Calculated properties

Q: What does MACE-MPA-0 (machine-learned potential) give for In5PBi2Sb2 (R3m)?
A: The formation energy is -0.04 eV/atom.

Task: estimate the r2SCAN result for ordered CsBr0.75I0.25 (Cmmm) (remark: doubtful).
Answer: hole mass (harmonic mean over directions) 2.133 m_e

Q: What does HSE06 give for Ta2Ru (P4/mmm)?
A: The volume is 16.4 Å³/atom.

Task: estimate the r²SCAN+rVV10 result for ZrSeTe (C2/m) (ε = +1.6% along [100], all other strain components zero).
Answer: calculated band gap 0.00 eV

Q: What does LDA give for 1T-TiS2 (remark: without LO-TO splitting)?
A: The highest zone-center phonon frequency is 388 cm-1.

Q: What does vdW-DF3-opt1 give for WRu3Al2 (P4/mmm) (-1% equibiaxial strain in (100))?
A: The density of states within about 0.2 eV of the Fermi level is 0.519 states/eV per atom.

Task: estimate the r²SCAN+rVV10 result for Be3Zn2O5 (R3m).
Answer: hole mass (harmonic mean over directions) 1.450 m_e

Q: What does PBEsol give for Pt2NiIn (P4/mmm)?
A: The volume is 14.9 Å³/atom.

Q: What does r²SCAN0+SOC give for Bi2S2Te (C2/m)?
A: The calculated band gap is 1.29 eV.

Q: What does r2SCAN give for Rb2PbZnF6 (Fm-3m) (remark: without LO-TO splitting)?
A: The highest zone-center phonon frequency is 488 cm-1.

Q: What does r2SCAN give for Ag2FePbS4 (Fmm2)?
A: The bulk modulus is 51 GPa.

Task: estimate the HISS result for CsRb3H4Po4 (Imm2) (remark: doubtful).
Answer: calculated band gap 0.72 eV

Q: What does r2SCAN give for Fe2In3 (P-3m1)?
A: The density of states within about 0.2 eV of the Fermi level is 0.327 states/eV per atom, the spin polarisation near the Fermi level is -29.37 % and the largest spin moment on one atom is 2.707 μB.

Task: estimate the HSE06 result for PbSnS2 (Pmc21) (remark: doubtful: it includes the strain energy of another functional's geometry).
Answer: formation energy -0.49 eV/atom

Q: What does HSE06 give for MoP4 (C2/c)?
A: The volume is 16.0 Å³/atom.

Q: What does r2SCAN give for Ba2TaO4 (I4/mmm) (at 6 gigapascals)?
A: The density of states within about 0.2 eV of the Fermi level is 0.284 states/eV per atom.

Q: What does OFR2 give for Sr4Ir4CdInSi2 (I4mm)?
A: The volume is 23.9 Å³/atom.

Measurements on WO3 (P4/nmm) find a volume of 13.83 Å³/atom (diffraction).
Task: estimate the PBEsol result for WO3 (P4/nmm).
Answer: volume 13.9 Å³/atom

Q: What does r²SCAN+rVV10 give for MoHgInF6 (P312) (lattice parameters set to MoZnInF6 values)?
A: The largest spin moment on one atom is 1.954 μB.

Task: estimate the AM05 result for InScAl3N5 (R3m).
Answer: volume 12.2 Å³/atom

Task: estimate the PBEsol result for YScIn2N4 (Pmm2) (-1% uniaxial strain along [001]).
Answer: energy relative to the unstrained cell 1.138 meV/atom and uniaxial stress, positive in tension -2.852 GPa

Task: estimate the M06 result for InPO4 (Cmmm).
Answer: calculated smallest direct gap 3.595 eV

Q: What does PET-OMat-S (machine-learned potential) give for Ga2Al5As5Bi2 (R3m)?
A: The lowest optical phonon at the zone centre (negative if imaginary) is 22.64 cm⁻¹.

Task: estimate the r2SCAN result for MgRhCuGa (F-43m).
Answer: volume 13.9 Å³/atom

In experiments on unstrained AlN (P63mc), the volume is 10.43 Å³/atom (diffraction).
Q: What does PBEsol give for AlN (P42/mnm) (-2% equibiaxial strain in (110))?
A: The volume is 10.6 Å³/atom.

Q: What does r2SCAN give for Ga2Al3PBi4 (R3m)?
A: The volume is 29.6 Å³/atom.

Task: estimate the WC result for Ag2Zn3 (R-3m).
Answer: density of states within about 0.2 eV of the Fermi level 0.224 states/eV per atom

Task: estimate the r2SCAN result for ZrCoGa5 (P4/mmm).
Answer: formation energy -0.42 eV/atom

Task: estimate the HSE06 result for TiNbMoPt (F-43m) (lattice parameters set to TiNbMoCo values) (remark: without LO-TO splitting).
Answer: highest zone-center phonon frequency 253 cm-1

Q: What does M08-SO give for SrAg2S2 (I41/amd) (+1% uniaxial strain along [110])?
A: The calculated smallest direct gap is 4.820 eV.

Task: estimate the LDA result for Ga2Al3P2As3 (R3m).
Answer: hole mass (harmonic mean over directions) 0.213 m_e

Task: estimate the HSE06 result for CaAu2SiSTe3 (Cm) (remark: doubtful).
Answer: hole mass (harmonic mean over directions) 0.428 m_e